First-principles data

rhombohedral GeTe, biaxially strained by -1.6% in the (11-20) plane
functional: DFT (PBEsol)
lattice constant a: 4.121 Å
lattice constant c: 10.32 Å
density: 6.501 g/cm³
mean distance to the nearest neighbour: 2.809 Å
shortest distance from Ge to its first shell of neighbours: 2.809 Å
longest distance from Ge to its first shell of neighbours: 3.094 Å
observed: unstrained GeTe (R3m): density = 6.2 g/cm³ (approximate); unstrained GeTe (rhombohedrally distorted NaCl type, R3m): a = 4.19, c = 10.6 Å

Sn3Si4C5Ge2 (Cm, no. 8), pressurized to 1.5 GPa
functional: DFT (r2SCAN)
lattice constant a: 13.21 Å
lattice constant b: 3.168 Å
lattice constant c: 10.01 Å
density: 5.343 g/cm³
mean distance to the nearest neighbour: 2.032 Å
shortest distance from Si to its first shell of neighbours: 1.817 Å

Ga2AlP2As (P3m1, no. 156), uniaxially strained by +1% along [1-100]
functional: DFT (PBEsol)
lattice constant a: 3.929 Å
lattice constant c: 9.550 Å
density: 3.972 g/cm³
mean distance to the nearest neighbour: 2.374 Å
shortest distance from Ga to its first shell of neighbours: 2.357 Å
longest distance from Ga to its first shell of neighbours: 2.449 Å

MgRuP2 (magnesium ruthenium phosphide) (R3m, no. 160), pressurized to 3 GPa
functional: DFT (PBE)
lattice constant a: 3.781 Å
lattice constant c: 19.50 Å
density: 3.865 g/cm³
mean distance to the nearest neighbour: 2.301 Å
shortest distance from P to its first shell of neighbours: 2.231 Å
longest distance from P to its first shell of neighbours: 2.504 Å

Cd5HgTe6 (cadmium mercury telluride) (P3m1, no. 156)
functional: DFT (PBE)
lattice constant a: 4.683 Å
lattice constant c: 23.04 Å
density: 5.799 g/cm³
mean distance to the nearest neighbour: 2.870 Å

HfTiO4 (hafnium titanium oxide) (Pmn21, no. 31)
functional: DFT (PBE)
lattice constant a: 3.123 Å
lattice constant b: 9.505 Å
lattice constant c: 4.744 Å
density: 6.847 g/cm³
mean distance to the nearest neighbour: 2.002 Å
observed: HfTiO4 (Pbcn): density = 7.21 g/cm³

VSeNbO6 (Ima2, no. 46)
functional: PBE+U
lattice constant a: 6.200 Å
lattice constant b: 11.05 Å
lattice constant c: 7.594 Å

Sn6As3I2Cl (C2/m, no. 12), pressurized to 0.5 GPa
functional: DFT (PBE)
lattice constant a: 7.454 Å
lattice constant b: 12.93 Å
lattice constant c: 7.906 Å
density: 5.634 g/cm³
mean distance to the nearest neighbour: 3.013 Å

Fe-Co-Ni compound FeCoNi (I4mm, no. 107)
functional: DFT (PBE)
lattice constant a: 2.490 Å
lattice constant c: 10.83 Å
density: 8.580 g/cm³
mean distance to the nearest neighbour: 2.487 Å
shortest distance from Fe to its first shell of neighbours: 2.490 Å
longest distance from Fe to its first shell of neighbours: 2.545 Å

Sr2AlNbO6 (strontium aluminum niobium oxide) (P4/mmm, no. 123)
functional: DFT (r2SCAN)
lattice constant a: 3.932 Å
lattice constant c: 7.792 Å
density: 5.392 g/cm³
mean distance to the nearest neighbour: 2.084 Å
shortest distance from O to its first shell of neighbours: 1.941 Å
longest distance from O to its first shell of neighbours: 1.966 Å

Ba2TiVO6 (barium titanium vanadium oxide) (P4/mmm, no. 123), uniaxially strained by +2% along [001]
functional: DFT (r2SCAN)
lattice constant a: 3.937 Å
lattice constant c: 8.129 Å
density: 6.186 g/cm³
mean distance to the nearest neighbour: 2.141 Å
shortest distance from V to its first shell of neighbours: 1.969 Å
longest distance from V to its first shell of neighbours: 2.016 Å

Pd-Co compound PdCo5 (P-6m2, no. 187), biaxially strained by -2.4% in the (11-20) plane
functional: DFT (PBE)
lattice constant a: 2.540 Å
lattice constant c: 12.01 Å
density: 9.701 g/cm³
mean distance to the nearest neighbour: 2.433 Å
shortest distance from Pd to its first shell of neighbours: 2.540 Å
longest distance from Pd to its first shell of neighbours: 2.632 Å

θ-Ga2Cu (P4/mmm, no. 123)
functional: DFT (PBEsol)
lattice constant a: 4.106 Å
lattice constant c: 2.859 Å
density: 6.993 g/cm³
mean distance to the nearest neighbour: 2.502 Å
observed: a = 2.83, c = 5.839 Å (θ, tetragonal)

CdMnSe2 (cadmium manganese selenide) (C2/m, no. 12), biaxially strained by -0.5% in the (010) plane
functional: DFT (PBEsol)
lattice constant a: 14.30 Å
lattice constant b: 3.891 Å
lattice constant c: 6.730 Å
density: 6.538 g/cm³
mean distance to the nearest neighbour: 2.706 Å
shortest distance from Se to its first shell of neighbours: 2.669 Å

V-Ni-Cu compound VNiCu (Imm2, no. 44)
functional: DFT (PBEsol)
lattice constant a: 2.503 Å
lattice constant b: 3.625 Å
lattice constant c: 7.519 Å
density: 8.429 g/cm³
mean distance to the nearest neighbour: 2.484 Å
shortest distance from Ni to its first shell of neighbours: 2.503 Å

Tb-Gd-Tl compound TbGd4Tl3 (I4/mcm, no. 140)
functional: PBE+U
lattice constant a: 12.34 Å
lattice constant c: 6.227 Å

Ni-Ag-In compound Ni3AgIn6 (P3m1, no. 156), biaxially strained by -3.6% in the (11-20) plane
functional: DFT (PBEsol)
lattice constant a: 4.357 Å
lattice constant c: 10.37 Å
density: 9.162 g/cm³
mean distance to the nearest neighbour: 2.546 Å
shortest distance from Ag to its first shell of neighbours: 2.685 Å
longest distance from Ag to its first shell of neighbours: 3.040 Å

NbMoS4 (niobium molybdenum sulfide) (P-6m2, no. 187), biaxially strained by +1% in the (0001) plane
functional: PBE+D3(BJ)
lattice constant a: 3.258 Å
lattice constant c: 11.94 Å
density: 4.796 g/cm³
mean distance to the nearest neighbour: 2.441 Å
shortest distance from Mo to its first shell of neighbours: 2.423 Å
longest distance from Mo to its first shell of neighbours: 2.423 Å

VMoSSeTe2 (P3m1, no. 156), pressurized to 1 GPa
functional: PBE+D3(BJ)
lattice constant a: 3.349 Å
lattice constant c: 25.31 Å
density: 6.932 g/cm³
mean distance to the nearest neighbour: 2.522 Å
shortest distance from Mo to its first shell of neighbours: 2.419 Å
longest distance from Mo to its first shell of neighbours: 2.715 Å

PbAgOF (P4/nmm)
functional: DFT (PBE)
lattice constant a: 3.848 Å
lattice constant c: 8.660 Å
density: 9.066 g/cm³
mean distance to the nearest neighbour: 2.516 Å

demicheleite-(Cl) (BiSCl) (Pnma, no. 62), uniaxially strained by +3% along [010]
functional: PBE+D3(BJ)
lattice constant a: 7.752 Å
lattice constant b: 4.107 Å
lattice constant c: 9.552 Å
density: 6.039 g/cm³
mean distance to the nearest neighbour: 2.724 Å
shortest distance from S to its first shell of neighbours: 2.625 Å
observed: BiSCl (Pnma): a = 7.75, b = 3.994, c = 9.976 Å (powder X-ray diffraction, on the paper's own axes); unstrained BiSCl (Pnma): density = 6.04 g/cm³ (298 K, X-ray)

YNiBO4 (Pnma, no. 62)
functional: PBE+U
lattice constant a: 9.745 Å
lattice constant b: 3.490 Å
lattice constant c: 9.553 Å

NaLiTa2O6 (sodium lithium tantalum oxide) (R32, no. 155)
functional: DFT (PBEsol)
lattice constant a: 5.356 Å
lattice constant c: 13.62 Å
density: 7.178 g/cm³
mean distance to the nearest neighbour: 2.020 Å

ZrSnS3Se (P3m1), at 4.5 GPa
functional: PBE+D3(BJ)
lattice constant a: 3.605 Å
lattice constant c: 11.10 Å
density: 5.118 g/cm³
mean distance to the nearest neighbour: 2.559 Å
shortest distance from Se to its first shell of neighbours: 2.662 Å
longest distance from Se to its first shell of neighbours: 2.662 Å